Calculated properties

- Nb₃Co (Pm3̄n): PBEsol DOS within ~0.2 eV of E_F 0.865 states/eV per atom
- wurtzite ZnO (P63mc), -3% biaxial strain in the (11-20) plane: PET-OMAD-S (machine-learned potential) strain-induced change in total energy 11.14 meV per atom, average in-plane normal stress (+ tensile, − compressive) -4.807 GPa
- PtCo₇Ge₇Si (Cm), (010) biaxial strain, ε_∥ = -3%, ε_⊥ = 0: PBEsol mean nearest-neighbour distance 2.274 angstrom, shortest Co–neighbor distance in the first coordination shell 2.240 angstrom, distance from cobalt to the furthest atom in its first coordination sphere 2.893 angstrom
- Ru₂Ir₂Cu₃Al₇ (P4mm), (100) plane strained biaxially by +1.2%: PET-OMAD-S (machine-learned potential) strain-induced change in total energy 2.745 meV per atom, average in-plane normal stress (+ tensile, − compressive) 2.752 GPa
- ordered CuIn₀.₅Ga₀.₅O₂ (C2/m), under an applied pressure of 7.5 GPa: PBE0 calculated bandgap 2.85 eV
- ordered Sc₀.₅In₀.₂₅Al₀.₂₅N (Cm): PET-OMat-S (machine-learned potential) frequency of the lowest Γ-point optical mode (negative values denote imaginary frequencies) 144.9 cm-1
- β-NaS (P63/mmc), at 4 GPa: PBE frequency of the lowest Γ-point optical mode (negative values denote imaginary frequencies) 86.22 cm-1, direction-averaged optical dielectric constant 4.402, long-wavelength index of refraction (isotropic average) 2.098
- Ga5PAs4 (R3m): PBEsol m_h* (harmonic average over directions) 0.072 m_0
- Ga₂S₂Se (P3̄m1), under an applied pressure of 2 GPa: PBE+D3(BJ) (remark: doubtful) shortest Se–neighbor distance in the first coordination shell 2.301 angstrom, distance from selenium to the furthest atom in its first coordination sphere 2.301 angstrom
- B₃V₃N₈ (P6̄), -1.5% strain applied along the [11̄00] axis: r2SCAN cell length a 7.335 angstrom, c-axis length 2.866 angstrom, ρ_calc 3.658 g/cc, mean nearest-neighbour distance 1.627 angstrom, shortest V–neighbor distance in the first coordination shell 1.749 angstrom, distance from vanadium to the furthest atom in its first coordination sphere 1.845 angstrom
- NaAuO₂ (Cmcm): HSE06@PBE calculated minimum direct energy gap 3.507 eV
- hexagonal Ni2In (P63/mmc), at 1.5 GPa: r2SCAN volume 13.5 Å³ per atom; vs observed: Ni2In (P63/mmc) at ambient pressure: volume 12.97 Å³/atom (diffraction)
- MgCd₂Se₃ (P2₁), -0.5% strain applied along the [010] axis: PBEsol (remark: doubtful: it relaxed to a cell whose proportions differ from the given one's by over 8%) m_h* (harmonic average over directions) 0.325 m_0, strain-induced change in total energy 0.085 meV per atom, uniaxial stress (+ tensile, − compressive) -0.200 GPa
- HfSiO4 (I-4m2), +1.5% biaxial strain in the (001) plane: LDA volume 11.2 Å³ per atom; vs observed: unstrained HfSiO4 (I41/amd): volume 10.73 Å³/atom (diffraction)
- AlH₃ (R3̄c), -1% strain applied along the [0001] axis: PBE (remark: doubtful) m_h* (harmonic average over directions) 1.888 m_0
- Hf₄Ti₄Si₅ (Cmmm), (001) plane strained biaxially by +3%: PBE DOS within ~0.4 eV of E_F 0.986 states/eV per atom, strain-induced change in total energy 16.03 meV per atom, average in-plane normal stress (+ tensile, − compressive) 4.292 GPa